Computed values

[r²SCAN+U+rVV10] MnTlICl₂ [P2₁/m]: hole mass (along c) = 0.66 m_e, hole mass (along b) = 3.0 m_e, hole mass (normal to the bc plane) = 15 m_e
[r²SCAN] KPuN₂ (potassium plutonium nitride) [R-3m]: magnetisation = 0.52 T, spin polarisation at Fermi level = 100 %
[r²SCAN] La-Pd-Ga compound La₂Pd₂Ga [Immm]: states at the Fermi level per eV per atom of its element (La 5d) = 0.75, states at the Fermi level per eV per atom of its element (La 4f) = 0.11, states at the Fermi level per eV per atom of its element (Pd 4d) = 0.20, states at the Fermi level per eV per atom of its element (Ga 4s) = 0.022, states at the Fermi level per eV per atom of its element (Ga 4p) = 0.84
[r²SCAN] Au-Zr-Sn compound Au₂ZrSn [I4/mmm]: mean Bader basin volume (Au) = 22.2 Å³, mean Bader basin volume (Zr) = 14.4 Å³, mean Bader basin volume (Sn) = 20.5 Å³
[r²SCAN] Ca-La compound CaLa₃ [R-3m]: volume = 39 Å³/atom
[r²SCAN+rVV10] C₁₃H₁₂N₂O₂ [P-1]: volume = 9 Å³/atom; vs observed: volume 10.06 Å³/atom (298 K, diffraction)
[r²SCAN+rVV10] MgN₂I₂ [C2/m]: nearest neighbours (N–N) = 1.09 Å, nearest neighbours (Mg–I) = 2.92 Å
[r²SCAN+rVV10] HfSeS [C2/m]: mean Bader basin volume (Hf) = 12.5 Å³, mean Bader basin volume (Se) = 31.8 Å³, mean Bader basin volume (S) = 29.4 Å³